PET-OMat-S (machine-learned potential) gives Sn<sub>4</sub>Ga<sub>2</sub>Au<sub>2</sub>SrBa [Amm2] a lowest q = 0 optical phonon frequency ν<sub>opt</sub> (minus sign if imaginary) of 39.60 cm-1. optPBE-vdW predicts that PdAuCa<sub>2</sub> [P4/mmm] has an average volume per atom of 23.2 Å^3/atom. GGA-PBEsol predicts that dizinc stannate [Pbam] (remark: without LO-TO splitting) has a maximum zone-center phonon frequency (no LO-TO splitting) of 661 cm-1. As measured, Zn2SnO4 (inverse spinel, Fd-3m) has a highest zone-centre phonon of 667 cm⁻¹ (ceramic, 300 K, Raman spectroscopy). r2SCAN-L gives Zr<sub>3</sub>HfCN<sub>3</sub> [P3m1] (remark: doubtful: it includes the strain energy of another functional's geometry) an enthalpy of formation of -1.59 eV per atom. GGA-PBEsol gives Be<sub>2</sub>Cd<sub>2</sub>S<sub>3</sub>Se [R3m] a harmonic average of the effective mass of holes over crystal directions of 0.467 mₑ, a Hill-averaged shear modulus G<sub>H</sub> of 26.25 GPa, a Hill-averaged Young's modulus of 69.83 GPa, a C11 of 98.88 GPa and a C12 of 44.44 GPa. GW (G₀W₀@r2SCAN) predicts that LaSeO<sub>3</sub>F [P-1] (-4.5% [001] uniaxial strain, lateral dimensions fixed) has a calculated minimum direct band gap of 7.044 eV. SevenNet-0 (machine-learned potential) predicts that GaY [Cmcm] (remark: without LO-TO splitting) has a maximum zone-center phonon frequency (no LO-TO splitting) of 182 cm-1. PET-MAD-S 1.6 (machine-learned potential) predicts that TlLi<sub>2</sub>Cl<sub>3</sub> [Immm] has an average volume per atom of 22.5 Å^3/atom. PET-MAD-S 1.6 (machine-learned potential) predicts that Ge<sub>7</sub>C [Amm2] (ε<sub>biax</sub> = -0.8% in the (001) plane) (remark: without LO-TO splitting) has a maximum zone-center phonon frequency (no LO-TO splitting) of 549 cm-1. HSE06 hybrid DFT predicts that Ga<sub>2</sub>SiSe [I-42d] (ε<sub>biax</sub> = +0.5% in the (100) plane) has a calculated bandgap energy of 1.71 eV. LDA (VWN) gives Ga<sub>4</sub>Ti<sub>2</sub>Zr [I4/mmm] a density of states N(E) averaged over approximately E<sub>F</sub> ± 0.2 eV of 0.721 states/eV per atom. MACE-MPA-0 (machine-learned potential) gives ScGdO<sub>2</sub> [R-3m] an enthalpy of formation of -2.95 eV per atom.